DFT results

CsCdHfPSe2 in Cmcm by DFT (r2SCAN) -> high-frequency dielectric constant ε_∞ (r2SCAN) 8.23
Ag16PdTa15O47F in P1 by r2SCANh -> magnetization M 0.00 μB/atom
Mg5Zn4O9 in No. 12 by hybrid DFT (HSE06) -> calculated energy band gap 4.00 eV
Cd2Zn in No. 164, (11-22) surface plane by r2SCAN+rVV10 -> WF 4.10 eV
3R-LaCuO2 by DFT (r2SCAN) -> DOS effective mass of electrons m_de 1.92 m0, hole density-of-states effective mass 17.22 m0, average hole effective mass (r2SCAN) 3.58 m0, minimum energy separation to the next conduction band for states near the CBM 1.60 eV, minimum directional electron effective mass 0.69 m0, largest principal value of the conduction-band effective mass tensor 1.18 m0
MgIn8 in Immm by r2SCAN+rVV10 -> Wulff-shape surface energy Σγ_hkl A_hkl/ΣA_hkl 0.54 J/m2, equilibrium crystal shape (ECS) flatness 1, equilibrium crystal shape (ECS) elongation 1.03, ECS sphericity 0.95, formation energy E_f of 5 nm NPs 0.084 eV atom⁻¹
LiOH·H2O in Pm by r2SCAN+D4 -> E_form -1.36 eV atom⁻¹; vs measured: LiOH(H2O) (C2/m): formation enthalpy -188.77 kcal/mol (single crystal, 298 K)
ordered Na0.5Li0.5CaLuSiO4F2 in No. 4 by DFT (r2SCAN) -> magnetization M 0.00 μB/atom
LiBa7Ca8(O2)16 in No. 1 by PBE0 (remark: the magnetic order is undecided) -> maximum local moment m_max 0.30 Bohr magnetons, saturation magnetisation μ_0M_s 0.02 T
CdTe3 in No. 164 by r2SCAN+D4 (remark: the magnetic order is undecided) -> maximum local moment m_max 0.36 Bohr magnetons, saturation magnetisation μ_0M_s 0.00 T, magnitude of the spin polarisation of the Fermi-level density of states 0.00 %
TiSn2 in No. 180, (11-21) surface plane by RPBE -> DFT (RPBE) adsorption energy for N* -1.15 eV
bismuth arsenate in No. 11 by DFT (r2SCAN) -> mean atomic volume 14.9 Å³/atom; vs measured: BiAsO4 (P21/c): volume 13.35 Å³/atom (diffraction)